sX-LDA predicts that Cd2HgSSe2(010) (Cmc21) (t_film = 3.7 Å) has an ionisation energy of 6.2 eV.
WC predicts that TiPtNiZn (I-4m2) has an average electron speed at the Fermi level of 1.645 10⁵ m/s.
HSE gives the (010) surface of Ag3BrI2 (Imm2) (6.7 Å film) (remark: doubtful) a calculated band gap Eg of 3.1 eV.
HSEsol predicts that an Ag substitutional on Cu (site 3 of 3) in Ca2Cu4AlGe3 (C222) (on 1 of 12 sublattice sites) has a DOS within ~0.4 eV of EF of 0.323 states/eV per atom.
GGA-PBEsol predicts that tetragonal palladium(II) fluoride has a formation enthalpy of -1.0 eV/atom. When PdF2 (P42/mnm) is measured, the formation enthalpy is -495 kJ/mol (at 298 K, by solution calorimetry).
mBEEF gives La6Pd9Au3Si2Sb10 (C222) (close pair) a DOS within ~0.4 eV of EF of 0.355 states/eV per atom.
r²SCAN gives C substituting for B in Mn2B (I4/mcm) (1 in 8) a DOS within ~0.4 eV of EF of 0.980 states/eV per atom.
WC predicts that Sr2SiGeH12 (R-3m) (remark: doubtful: it includes the strain energy of another functional's geometry) has a ΔE_mix vs. R-3m SrGeH6 and R-3m SrSiH6 of 0.969 meV/atom.
r²SCAN gives Hf4IrAs(101) (P4/mcc) (t_film = 6.3 Å) (remark: doubtful: the differences between the cells may be largely numerical noise or rounding) a vacuum work function of 3.8 eV.
LDA gives PuNTe (P4/nmm) a DOS within ~0.4 eV of EF of 1.849 states/eV per atom, a spin polarization P close to the Fermi level of 71.86 % and a largest atomic spin magnetic moment of 3.526 μ_B.
LDA predicts that VZn3Ga3 (R-3m) has a mean atomic volume of 15 Å³/atom.
GGA-PBEsol predicts that a W substitutional on Ta (site 3 of 3) in Ta5V2C7 (R-3m) (6.67% W doping) has a DOS within ~0.4 eV of EF of 0.394 states/eV per atom.
GGA-PBEsol predicts that Au substituting for Pt (site 2 of 5) in Ti5Pt5Ge3Si2 (R3m) (6.67% Au) (remark: doubtful) has a total spin moment ms of the cell of 0.995 μ_B and a largest atomic spin magnetic moment of 0.166 μ_B.
GGA-PBEsol predicts that YNiZnSi2(100) (I-4m2) (t_film = 7.8 Å) has a DOS within ~0.2 eV of EF of 0.530 states/eV per atom.
r²SCAN gives the neutral Ta vacancy in barium metatantalate (BaTa2O6) (P4/mmm) (36-atom simulation cell) an average nearest-neighbor outward relaxation at the defect site of 0.091 Å and a maximum atomic displacement in the host lattice of 0.205 Å.
r2SCAN+rVV10 gives a Ti substitutional on vanadium in VW2 (I4/mmm) (on 1 of 9 sublattice sites) a DOS within ~0.4 eV of EF of 0.581 states/eV per atom.
r2SCAN+rVV10 predicts that the (11-20) surface of VMo2CrN4 (P-6m2) (4.1 Å film) (remark: doubtful) has a DOS within ~0.2 eV of EF of 0.578 states/eV per atom.
GGA-PBEsol predicts that Au substituting for Be in NaBeP (P-6m2) (1 in 12) has a calculated largest energy gap near the Fermi level of 0.534 eV and a calculated energy gap between occupied and unoccupied states of 0.000 eV.
PET-OMAD-S (machine-learned potential) gives the (001) surface of VGa2Al8 (P-1) (13.9 Å film) a surface formation energy of 0.9 J m⁻².
HSE12s predicts that an In substitutional on Ge in post-perovskite magnesium metagermanate (Cmcm) (25% In doping) (remark: doubtful: the run may have ended in a false, metastable or unconverged electronic or spin state) has a calculated largest energy gap near the Fermi level of 3.539 eV and a calculated energy gap between occupied and unoccupied states of 0.000 eV. When undoped MgGeO3 (Pbca) is measured, the optical gap is 5.68 eV (polycrystal, 295 K, diffuse reflectance).
vdW-DF3-opt2 gives a (001) slab of Rh2B (t ≈ 8 Å, outermost Rh atoms replaced with Au) a DOS within ~0.2 eV of EF of 0.523 states/eV per atom.
GGA-PBEsol gives a Fe substitutional on Zn in ZnN6 (C2) (on 1 of 4 sublattice sites) a ΔE_sub of 1.4 eV.
LDA predicts that SrOsO3(001) (C2/m) (t_film = 16.4 Å) (remark: doubtful: the gap is so narrow that the bands may be crossed or inverted) has a calculated band gap Eg of 0.1 eV.
PET-OMat-S (machine-learned potential) gives the neutral La vacancy in La2Ir3NiP4 (P-4m2) (40-atom host supercell, chemical potentials taken from the elemental phases) a ΔEf of 4.6 eV.